{"compound": "BaCu (101̄0) surface", "space_group": "P6₃/mmc", "system": "7.7 Å film", "method": "DFT-PBE", "average nearest-neighbor distance ⟨d_NN⟩ [Å]": 2.828, "slab thickness between the outermost nuclei [Å]": 6.356, "minimum nearest-neighbour distance [Å]": 2.443}
{"compound": "ZrGa2-type TiAl₂ (100) surface", "system": "7.8 Å film", "method": "DFT-PBEsol", "electronic DOS in a window of about ±0.2 eV centered on the Fermi energy [states/eV per atom]": 0.758}
{"compound": "GaTe", "system": "neutral Ga-on-Te antisite in a sheet, 36-atom cell, Te-rich", "method": "DFT-PBE", "remark": "doubtful: it includes the strain energy of another functional's geometry", "E_form [eV]": 2.82}
{"compound": "Nb₄AlC₃ MAX phase", "method": "DFT-PBE", "electronic DOS in a window of about ±0.4 eV centered on the Fermi energy [states/eV per atom]": 0.298}
{"compound": "Cs₂PbGeI₆", "space_group": "P4/m", "method": "PET-MAD-S 1.6 (machine-learned potential)", "K_0 [GPa]": 17}
{"compound": "α-nickel(II) sulfide (101̄0) surface", "space_group": "P6₃/mmc", "system": "9.0 Å film", "method": "DFT-PBE", "surface energy [J/m^2]": 0.44}
{"compound": "3R-copper indium oxide (101̄0) surface", "system": "4.8 Å film", "method": "DFT-PBE", "calculated band gap [eV]": 0.00}
{"compound": "niobium carbide (110) surface", "space_group": "F4̄3m", "system": "8.6 Å film", "experiment": "NbC (Fm-3m): mean surface energy = 2.35 J/m²", "method": "PET-MAD-S 1.6 (machine-learned potential)", "surface energy [J/m^2]": 2.28}
{"compound": "rock-salt gadolinium antimonide (001) surface", "system": "12.2 Å film", "method": "DFT (LDA)", "remark": "doubtful", "electronic DOS in a window of about ±0.2 eV centered on the Fermi energy [states/eV per atom]": 0.198, "spin polarisation near the Fermi level [%]": -13.90}
{"compound": "Mg3ZnO4", "space_group": "Pm-3m", "system": "Ag substituting for Zn, 1 in 4", "method": "DFT-PBE", "remark": "doubtful", "net μ_spin per cell [μ_B]": 0.408, "maximum local spin moment [μ_B]": 0.137}
{"compound": "orthorhombic perovskite barium metaplumbate", "system": "substitutional N on the O site (4-fold site), 8.33% N", "method": "PBE0", "remark": "doubtful: the moment doesn't fit the electron count, so bands are partly filled on this k-mesh", "calculated energy separation between the highest filled and lowest empty states [eV]": 0.000, "net μ_spin per cell [μ_B]": 1.25, "maximum local spin moment [μ_B]": 0.848}
{"compound": "nickel monosilicide (100) surface", "space_group": "Pmmn", "system": "7.4 Å film", "method": "DFT-PBEsol", "average nearest-neighbor distance ⟨d_NN⟩ [Å]": 2.300, "slab thickness between the outermost nuclei [Å]": 5.899, "minimum nearest-neighbour distance [Å]": 2.255}
{"compound": "YAu₄Ag", "space_group": "F4̄3m", "system": "neutral Ag-on-Y antisite defect, 24-atom cell, from the pure elements", "method": "DFT (LDA)", "remark": "doubtful: it includes the strain energy of another functional's geometry", "E_form [eV]": 3.29}
{"compound": "Sc₃Ga₅BAl₃N₁₂", "space_group": "P31m", "method": "PET-OMat-S (machine-learned potential)", "formation energy per atom [eV/atom]": -0.97}
{"compound": "niobium (110) surface", "system": "11.7 Å film", "experiment": "Nb (Im-3m): mean surface energy = 2.1 J/m² (high temperature, near melting point)", "method": "DFT-PBE", "surface energy [J/m^2]": 2.09}
{"compound": "IrCoAl2", "space_group": "P4/mmm", "system": "(110) surface, 4.1 Å film", "method": "CHGNet 0.3.0 (machine-learned potential)", "surface energy [J/m^2]": 1.21}
{"compound": "TiFeI₆", "space_group": "R3", "system": "two-dimensional structure, 2 layers", "method": "DFT (LDA)", "calculated band gap [eV]": 0.00}
{"compound": "stannous fluoride (111) surface", "space_group": "Fm3̄m", "system": "16.7 Å film", "method": "DFT-PBEsol", "VBM depth below vacuum [eV]": 5.61}
{"compound": "ordered Cd₀.₅Zn₀.₅S₀.₅Se₀.₅ (112̄0) surface", "space_group": "R3m", "system": "6.1 Å film", "method": "DFT-PBEsol", "average nearest-neighbor distance ⟨d_NN⟩ [Å]": 2.354, "slab thickness between the outermost nuclei [Å]": 4.377, "minimum nearest-neighbour distance [Å]": 2.246}
{"compound": "HfTi₂VO₈", "space_group": "Pm", "system": "neutral missing O atom (site 4 of 8), 24-atom cell", "method": "r²SCAN+D3(BJ)", "calculated largest eigenvalue gap in the neighborhood of the Fermi level [eV]": 1.435, "calculated energy separation between the highest filled and lowest empty states [eV]": 0.064}
{"compound": "NiCuAl (112̄0) surface", "space_group": "P3m1", "system": "4.0 Å film", "method": "DFT-PBEsol", "average nearest-neighbor distance ⟨d_NN⟩ [Å]": 2.405, "slab thickness between the outermost nuclei [Å]": 2.930, "minimum nearest-neighbour distance [Å]": 2.334}
{"compound": "ZrGeTe4", "space_group": "Cmc21", "system": "sheet, 1 layer", "method": "PBE+D3(BJ)", "VBM depth below vacuum [eV]": 4.61}
{"compound": "C40 tantalum disilicide (0001) surface", "space_group": "P6₂22", "system": "4.4 Å film", "method": "DFT-PBE", "electronic DOS in a window of about ±0.2 eV centered on the Fermi energy [states/eV per atom]": 0.599}
{"compound": "Fe2O3", "space_group": "R-3c", "system": "(0001) surface, 6.6 Å film", "method": "DFT-PBEsol", "average nearest-neighbor distance ⟨d_NN⟩ [Å]": 1.832, "slab thickness between the outermost nuclei [Å]": 5.146, "minimum nearest-neighbour distance [Å]": 1.797}
{"compound": "Y₂Lu₂S₅O", "space_group": "C2", "method": "DFT-r2SCAN", "directionally averaged hole effective mass (harmonic mean) [m_e]": 1.073, "excess enthalpy over a mechanical mixture of R32 YLuO₃ and R32 YLuS₃ [meV/atom]": 65.61}
{"compound": "YCo₂Ge₂", "space_group": "I4/mmm", "system": "substitutional Pd on the Co site, 1 in 10", "method": "DFT-PBEsol", "a [Å]": 3.926, "unit-cell parameter c [Å]": 10.06, "⟨d_NN⟩ (dopant site, 4-fold coordination) [Å]": 2.432, "change in cell volume per atom [%]": 1.610}
{"compound": "Ba₂HfSi₂O₈", "space_group": "P4bm", "method": "SevenNet-0 (machine-learned potential)", "volume per atom [Å3/atom]": 15.8}
{"compound": "TiNb₂Al₉", "space_group": "C2/m", "system": "neutral missing Al atom (site 2 of 5), 36-atom cell, from the pure elements", "method": "DFT-PBEsol", "E_form [eV]": 2.90}
{"compound": "YRu₂Si₂", "space_group": "I4/mmm", "system": "neutral Y-on-Ru antisite defect, 25-atom cell", "method": "SCAN", "electronic DOS in a window of about ±0.4 eV centered on the Fermi energy [states/eV per atom]": 0.501}
{"compound": "ordered Hf₀.₅Zr₀.₅O₂ (100) surface", "space_group": "P2₁", "system": "5.0 Å film", "method": "HSE06@PBE", "calculated smallest direct gap [eV]": 5.219}
{"compound": "ordered Sc₀.₇₅Al₀.₂₅N (010) surface", "space_group": "C2/m", "system": "6.2 Å film", "method": "r²SCAN+D3(BJ)", "CBM depth below vacuum [eV]": 2.21}
{"compound": "chalcopyrite silver aluminum sulfide", "system": "substitutional Se on the S site, 1 in 16", "experiment": "undoped AgAlS2 (I-42d): band gap = 3.13 eV (single crystal, room-temperature gap)", "method": "PBE+D3", "calculated largest eigenvalue gap in the neighborhood of the Fermi level [eV]": 2.133, "calculated energy separation between the highest filled and lowest empty states [eV]": 2.133}